{"compound": "NaNO2", "space_group": "Imm2", "system": "+1% biaxial strain in the (010) plane", "method": "r2SCAN meta-GGA", "strain energy [meV atom⁻¹]": 0.145, "average in-plane stress (σ_xx + σ_yy)/2 (tensile > 0) [GPa]": 0.547}
{"compound": "beta-cristobalite silica", "space_group": "I-42d, no. 122", "method": "DFT (PBEsol)", "remark": "without LO-TO splitting", "top zone-centre optical mode [cm^-1]": 1093, "experiment": "SiO2 (rutile (stishovite), P42/mnm): highest zone-centre phonon = 967 cm⁻¹ (Raman scattering)"}
{"compound": "zinc-blende CdSe", "space_group": "F-43m", "system": "-1.6% biaxial strain in the (001) plane", "method": "vdW-DF-cx", "volume [Å3/atom]": 28, "experiment": "unstrained CdSe (P63mc): volume = 28.05 Å³/atom (diffraction)"}
{"compound": "wurtzite AlN", "space_group": "P63mc", "system": "+1% biaxial strain in the (0001) plane", "method": "PBEsol on HSE06 bands + spin-orbit coupling", "one-third of the trace of the electron mobility tensor at 300 K [cm²/(V s)]": 762.7, "electron mobility at 300 K averaged over directions in the strained plane [cm²/(V s)]": 900.1, "μ_e,⊥(300 K) along the strain-plane normal [cm²/(V s)]": 488.0, "μ_h (300 K, directional average) [cm²/(V s)]": 77.83, "average μ_h in the strain plane at 300 K [cm²/(V s)]": 33.43, "hole mobility perpendicular to the strained plane at 300 K [cm²/(V s)]": 166.7, "experiment": "unstrained AlN (P63mc): electron mobility = 426 cm²/(V s), hole mobility = 14 cm²/(V s) (298 K)"}
{"compound": "tetragonal TiCd", "space_group": "P4/nmm, no. 129", "system": "+3% (001) biaxial strain", "method": "r2SCAN meta-GGA", "volume [Å3/atom]": 19, "experiment": "unstrained TiCd (P4/nmm): volume = 18.88 Å³/atom (diffraction)"}
{"compound": "perovskite cesium cadmium fluoride", "system": "+2% biaxial strain parallel to (001), zero out-of-plane strain", "method": "rSCAN", "conduction-band effective mass [mₑ]": 0.42}
{"compound": "tetragonal SnSi5", "space_group": "I-4m2, no. 119", "method": "SCAN", "volume [Å3/atom]": 22}
{"compound": "NbC", "space_group": "P63/mmc", "method": "DFT (PBEsol)", "stiffness matrix element C33 [GPa]": 565.8, "stiffness matrix element C44 [GPa]": 102.6, "Voigt-Reuss-Hill Poisson ratio ν_VRH": 0.297, "v_L (polycrystal) [km/s]": 8.038, "polycrystalline transverse sound velocity [km/s]": 4.316, "Debye temperature derived from elastic moduli [K]": 645.7, "experiment": "NbC (Fm-3m): Poisson's ratio = 0.22 (experiment of Brown et al. 1966); NbC (NaCl type, Fm-3m): Debye temperature = 740 K (from elastic constants)"}